| crystal | space group | case | functional | remark | result | expt. |
|---|---|---|---|---|---|---|
| methylated amorphous SiO2 (a model of SiOCH), with 2.8 Si-CH3 and 1.4 OH per nm² | - | reaction O-H* + Ru(tmm)(CO)3 → O-Ru(CO)3(tmm·H)* (Ru(tmm)(CO)3 = tricarbonyl(trimethylenemethane)ruthenium) at a full inhibitor layer of butyl(dimethylamino)dimethylsilane (bound by SiMe2(nBu)(NMe2) + H* → SiC6H15* + C2H7N; 0.7 per nm²), 1.45 nm² cell, gas at 10 Pa | transition-state theory on rev-vdW-DF2//r2SCAN+rVV10 | not checked against measurements; a higher saddle may lie on the way; an unconfirmed saddle; one patch of a glass that a learned potential made; the product can fall back, so it assumes a further step that takes 1 s; the slab may have a lower form; with estimated vibrations | log₁₀ of the net reaction rate per surface site (s⁻¹) at 150 °C, side reactions ignored -17.7; log₁₀ of the net reaction rate per surface site (s⁻¹) at 250 °C, side reactions ignored -16.9; log₁₀ of the net reaction rate per surface site (s⁻¹) at 350 °C, side reactions ignored -16.4 | - |
| fluorine-passivated Si(100)-2×1 surface with a single F on every dimer atom | - | surface Si atom (bonded to F and 2 Si, and to O of the adsorbate; 1.4 Å below the adsorbate-free surface's top heavy atom; one of 2 alike) beside reacted N2O (split into N2 (with no bond to the surface) and O (on Si)), coverage 0.85 per nm² | PBEsol ΔSCF on r2SCAN+rVV10 geometries | other products may be lower | Si 2p3/2 binding energy (referenced to the vacuum level of the adsorbate-free surface, calibrated to one measured line) 107.40 eV; E<sub>B</sub>(Si 2p3/2) − E<sub>B</sub>(substrate Si 2p3/2) 1.76 eV | - |
| P substituting for Al at the coincidence interface of Al3Sc(111) with two sheets of graphene | - | one solute atom per 0.87 nm², matched at 3:16 surface cells, rotated by 30°, graphene strained by 1.8% and 1.8% | RPBE+D4 | not checked against measurements; an idealized interface, with no sites tried inside the graphene | minimum segregation energy over all sites, relative to a substitutional site in bulk Al<sub>3</sub>Sc (negative if bound) -1.09 eV | - |
| gas-phase ion-pair formation e⁻ + AlCl3(NCMe) → AlCl3⁻ + MeCN⁺ + e⁻ | - | NCMe: acetonitrile | CCSD(T)//ωB97X-D3(BJ) | not checked against measurements | thermochemical threshold at 0 K 12.04 eV | - |
| cubic iridium (Ir) | Fm-3m, No. 225 | substrate-free layer, 0.67 nm thick, parallel to the (111) plane, 3 atomic layers | RPBE on rescaled r2SCAN geometries | this method missed its lab check on elements' work functions | workfunction ϕ 5.23 eV | - |
| amorphous oxide with a metal composition of In:Ga:Zn = 2:1:2 | - | O atom (neighbours Ga at 1.83 Å (which has 3 O), In at 2.22 Å (5 O), In at 2.37 Å (6 O), In at 2.46 Å (6 O); 3.32 Å from the defect) at an O vacancy (charge +1; the missing O was bonded to 1 In and 2 Ga; nearest metals Ga at 1.7 Å, Ga at 1.9 Å, In at 2.6 Å, Ga at 3.1 Å and Zn at 3.4 Å) | HSE06 on r2SCAN geometries | a learned potential made the glass; this form is never the stable one in HSE06 | s-orbital spin population in the atom's PAW sphere 0.005 electrons; l = 1 projected spin population in the atom's PAW augmentation sphere 0.060 electrons | - |
| polar orthorhombic (Pca21) Hf0.5Zr0.5O2 with Sc on 6.25% of the cation sites and compensating vacancies on 1.56% of the O sites | - | (001) film at +1% biaxial strain, one quasi-random Hf15Zr15Sc2O63 cell | r2SCAN+rVV10 | - | volumetric mass density 7.856 g/cc; effective polar phonon frequency ω<sub>eff</sub> 299 cm-1 | - |
| the reaction C2H2* → 2 CH* on Rh(111) precovered with 4.0 I per nm² | - | 1.01 nm² cell | r2SCAN+rVV10//rev-vdW-DF2 | the same calculation in rev-vdW-DF2 missed its lab check on clean surfaces' barriers; only an estimate, as no saddle converged; the slab's lower magnetic state isn't used; the clean surface's value is doubtful | transition-state energy relative to that on the clean surface, both referenced to the gas phase 0.49 eV | - |
| [Ir(NH<sub>3</sub>)<sub>3</sub>(H<sub>2</sub>O)<sub>3</sub>]³⁺ + NH<sub>3</sub> ⇌ [Ir(NH<sub>3</sub>)<sub>4</sub>(H<sub>2</sub>O)<sub>2</sub>]³⁺ + H<sub>2</sub>O in water | - | - | ωB97M-V/C-PCM//B3LYP-D4 with no outer waters | the same calculation in ωB97M-V/SMD missed its lab check | common logarithm of the equilibrium binding constant at 25 °C 12.4 | - |
| Al substituting for one Ni atom at a depth of 0.7 Å in Si-terminated NiSi<sub>2</sub>(111) | - | - | BEEF-vdW on rescaled rev-vdW-DF2 geometries | the same calculation in rev-vdW-DF2 missed its lab check on pure metals | reaction energy for substituting Al for Ni, consuming solid Al and forming ferromagnetic solid Ni 1.89 eV | - |
| amorphous AlOF | - | reaction Al(NMe2)3* → Al vacancy + Al(NMe2)3(g) at a top Al atom (originally bonded to 4 F and 2 O), in a rebuilt form of the surface, 1.39 nm² cell | rev-vdW-DF2//r2SCAN+rVV10 | not checked against measurements; a state may be metastable; one site of one small amorphous model | energy change on desorption of the etch product 3.11 eV | - |
| low-density a-InGaZnO<sub>4</sub> model with ρ = 5.24 g·cm⁻³ | - | O atom (bonded to 2 In and 1 Zn at 1.99 to 2.05 Å), defect-free, quenched sample 1 | LAK on r2SCAN geometries | such values missed their lab check; a learned potential made the glass | ¹⁷O C_Q 4.39 MHz | - |
| tetragonal (P42/nmc) ZrO2 with La on 6.25% of the cation sites and Nb on 6.25% of the cation sites | - | stress-free, one quasi-random Zr28La2Nb2O64 cell | r2SCAN+rVV10 | - | mean Bader net atomic charge on lanthanum 2.16 e; mean Bader net atomic charge on zirconium 2.69 e; mean Bader net atomic charge on niobium 2.83 e; mean Bader net atomic charge on oxygen -1.33 e | - |
| proton-assisted ligand exchange of aqueous [PtCl(OH)3(H2O)2] with Cl⁻ ([PtCl(OH)3(H2O)2] + Cl⁻ + H⁺ ⇌ [PtCl2(OH)2(H2O)2] + H2O) | - | - | ωB97M-V/C-PCM//B3LYP-D4 with no outer waters and a literature proton hydration energy | not checked against measurements, and ωB97M-V/SMD's mean absolute error on binding constants is 8.1 log units | base-10 logarithm of the equilibrium constant at 25 °C 7.1 | - |
| β-silicon nitride | - | arsenic-for-nitrogen substitution, on the 6h site with 3 Si neighbours at a mean 1.74 Å | DD-RSH-CAM | - | (0/+2) defect level above the top of the valence band 1.53 eV; (0/+2) defect level below the bottom of the conduction band 5.35 eV; (-2/0) defect level above the top of the valence band 5.64 eV; (-2/0) defect level below the bottom of the conduction band 1.24 eV | - |
| gas-phase dissociation Al(dmae) → Al + dmae | - | dmae: 2-dimethylaminoethoxo | PBE0-D3(BJ)//ωB97X-D3(BJ) | not checked against measurements | 0 K bond dissociation energy 5.01 eV | - |
| bond scission in Co(CO)<sub>3</sub>(NO)* giving Co(CO)<sub>3</sub>* and NO* on the Si-terminated (111) facet of CoSi<sub>2</sub> bearing 16.1 Si adatoms per nm² | - | 1.12 nm² cell | rev-vdW-DF2 | this method puts whole depositions too far uphill | energy change of the surface reaction, each species adsorbed on its own 0.36 eV | - |
| the reaction cyclo[CCH(O)CH2CH2CCHCH2CH2]* → cyclo[CCH(O)CH2CH2CCHCH2CH]* + H* on Ru(0001) | - | - | harmonic transition-state theory on optB88-vdW//rev-vdW-DF2 | the same calculation in rev-vdW-DF2 missed its lab check on barriers | log₁₀ of the forward rate constant k<sub>f</sub> (s⁻¹) at 200 °C 10.2; log₁₀ of the forward rate constant k<sub>f</sub> (s⁻¹) at 300 °C 10.8; log₁₀ of the forward rate constant k<sub>f</sub> (s⁻¹) at 400 °C 11.2; log10 of the reverse rate coefficient in s⁻¹ per surface site at 300 °C, for unit coverages of the reacting species 7.4 | - |
| diffusion of the Al vacancy along the Σ5 (210)[001] symmetric tilt grain boundary in CsCl-type RuAl | - | - | r²SCAN | not checked against measurements | ΔE<sub>m</sub> ([001]) 1.58 eV; ΔE<sub>m</sub> ([1-20]) 2.96 eV | - |
| indium gallium oxide (amorphous, 1 In per 5 Ga) | - | O atom (bonded to 1 In and 2 Ga at 1.81 to 2.21 Å), defect-free, quenched sample 2 | LAK on r2SCAN geometries | such values missed their lab check; a learned potential made the glass | ¹⁷O C_Q 4.01 MHz | - |
| aqueous Si–N bond cleavage by HF at a Si(NH<sub>2</sub>)-NH corner site of the Si<sub>4</sub>(NH)<sub>6</sub> cage model of silicon nitride (other corners H-terminated) | - | 3 further explicit waters, etchant at 1 mol/L, direct path with no adduct | ωB97M-V/C-PCM//B3LYP-D4 | this method missed its lab check; the change with temperature is unreliable; ωB97M-V's Si-N barriers are far below those from measured etch rates | per-bond log10 TST rate (rate in s⁻¹) for 1 M etchant at T = 80 °C 7.2 | - |
| rutile stannic oxide | P4<sub>2</sub>/mnm, No. 136 | indium-hydrogen pair (In<sub>Sn</sub>–H<sub>i</sub>), in its lowest form at each charge | r²SCAN | not checked against measurements | Ω<sub>rel</sub> at q = 0 6.0 Å3; strain derivative of the formation energy in charge state 0 under tensile biaxial strain in the (001) plane -99 meV/%; lowest slope of formation energy vs. tensile strain among defect orientations, uniaxial stress along [100], charge 0 -46 meV/%; maximum ∂E<sub>form</sub>/∂ε over orientations, uniaxial tension along [100] with lateral relaxation, charge state 0 6 meV/% | - |
| amorphous TiO<sub>2</sub> with 4.1 OH/nm² | - | reaction O-[C4H12NSi]* + Ru(EtCp)2 → O-Ru(EtCp)* + [C4H12NSi]EtCp* (Ru(EtCp)2 = bis(ethylcyclopentadienyl)ruthenium) at a full inhibitor layer of bis(dimethylamino)dimethylsilane (bound by SiMe2(NMe2)2 + H* → SiC4H12N* + C2H7N; 2.0 per nm²), 1.46 nm² cell | rev-vdW-DF2//r2SCAN+rVV10 | not checked against measurements; one patch of a glass that a learned potential made | E<sub>TS</sub> relative to the separated reactants 2.66 eV; energy barrier with respect to the adsorbed state 3.36 eV; reaction energy with the products still adsorbed, referenced to the separated reactants 1.77 eV | - |
| AuCu3-type YSn<sub>3</sub> | Pm-3m, No. 221 | - | r²SCAN | - | a 4.6965 Å | a = 4.667 Å (experimental value quoted from Kawashima et al.) |
| amorphous oxide with a metal composition of In:Ga:Zn = 10:1:1 | - | O atom (bonded to 4 In; 3.00 Å from the defect) at interstitial H (charge -1; as a hydroxyl; nearest metals In at 2.4 Å, In at 2.5 Å, In at 2.6 Å, In at 2.9 Å and In at 3.1 Å) | r²SCAN | not checked against measurements; a learned potential made the glass; it may ionize in a larger cell; metals trap two of the electrons, and in HSE06 such forms are almost never as stable as charge +1; without the cell's charged background, about 0.2 eV higher per unit of positive charge; with the core hole its sign may differ | initial-state O 1s core-level binding energy shift relative to the O average in the defect-free film 0.15 eV; O 1s BE shift (initial state only, same atom, defective minus pristine) 0.19 eV | - |
| Si(001)/SiO<sub>2</sub>/HfO<sub>2</sub> stack | - | Si atom (bonded to 3 Si at 2.39 to 2.44 Å; 0.0 Å from the defect's centre; 0.2 Å into the Si from the Si/SiO2 interface at the channel's upper face) at a Si dangling bond (backed by three Si) (charge -1; 0.2 Å into the Si from the Si/SiO2 interface at the channel's upper face) in a stack | PBEsol ΔSCF on HSE06 geometries | atoms' shifts narrowly missed their lab check; one small model of the interface; the frozen core made Si's shifts 12% too large in test molecules | Si 2p core-level shift relative to the mean binding energy inside defect-free Si -1.04 eV; initial-state Si 2p CLS vs. the mean line of the defect-free Si interior -1.00 eV; screening contribution to the Si 2p binding-energy shift with respect to the average inside the silicon without the defect -0.04 eV | - |
| bare C54-TiSi2(001) | - | surface Ti atom (bonded to 7 Si, and to Cl of the adsorbate; 0.1 Å above the adsorbate-free surface's top heavy atom) beside reacted AlCl3 (inserted into a surface bond), coverage 0.64 per nm² | PBEsol ΔSCF on r2SCAN+rVV10 geometries | its lab check passed, but had no case like this; the thin slab distorts; the surface is metastable, as it has a lower form; other products may be lower | E<sub>B</sub>(Ti 2p3/2) − E<sub>B</sub>(substrate Ti 2p3/2) 0.61 eV | - |
| lanthanum- and titanium-doped Pca2_1 HfO<sub>2</sub> with the two dopants on 12.5% and 6.25% of the cation sites respectively and 3.12% of the O sites vacant for charge compensation | - | stress-free, one quasi-random Hf26La4Ti2O62 cell, uniform polarization reversal with the polar and spacer layers swapping roles | LDA | not checked against measurements; the polar phase is strongly distorted | reaction energy of polarization switching, E<sub>final</sub> − E<sub>initial</sub>, without dopant rearrangement 14.1 meV per formula unit; P<sub>s</sub> along c (ΔP/2) 39.0 μC/cm² | - |
| gas-phase dissociative ionization e⁻ + Hf(NEtMe)2 → Hf(NEtMe) + NEtMe⁺ (rearranged) + 2 e⁻ | - | - | PBE0-D3(BJ)//ωB97X-D3(BJ) | not checked against measurements | thermochemical threshold at 0 K 8.96 eV | - |
| SiCl<sub>2</sub>CH<sub>3</sub>* on the Ni-terminated δ-Ni<sub>2</sub>Si(100) surface (axes b < a < c) | - | - | rev-vdW-DF2 | - | shortest Si-Ni distance (adsorbate Si, surface Ni) 2.32 Å; shortest Cl-Ni distance (adsorbate Cl, surface Ni) 2.28 Å; r(C–H) within the adsorbate 1.10 Å; r(C–Si) within the adsorbate 1.87 Å; r(Si–Cl) within the adsorbate 2.24 Å | - |
| oxygen vacancy defect in an amorphous Al<sub>2</sub>O<sub>3</sub> capacitor with top and bottom TiN(001) electrodes and 5.2 more oxygen atoms per nm² | - | 1.9 Å from the electrode's outer plane at interface 1, at a site bonded to 2 Al + 1 Ti, 8.6×10¹³ per cm² | LAK | one site in one model; includes a wider rearrangement of the stack; not checked against measurements | E<sub>f</sub> at the electrode's E<sub>F</sub> (O<sub>2</sub> molecule reference) 6.24 eV; ΔE(O at this site → O interstitial inside the metal electrode), negative if downhill 7.94 eV; reaction energy for O scavenging from this site by an existing N vacancy in the electrode (negative = exothermic) 1.50 eV; segregation energy of this site's O to the nearer interface (negative = segregation favored) 3.63 eV | - |
| indium gallium oxide (amorphous, 1 In per 1 Ga) | - | In atom (neighbours O at 2.10, 2.21, 2.22 and 2.28 Å; H at 1.77 Å; nearest metal Ga at 3.29 Å; 1.77 Å from the defect) at interstitial H (charge -1; as H on metal; nearest metals In at 1.8 Å, Ga at 2.7 Å, In at 2.8 Å, Ga at 2.9 Å and Ga at 3.1 Å) | r²SCAN | such values missed their lab check, which had only other elements; a learned potential made the glass; usually not the lowest form at this charge; the sign means little, as η is near 1 | ¹¹⁵In NMR quadrupolar coupling parameter C_Q 288 MHz; asymmetry parameter η of the electric field gradient tensor 0.98 | - |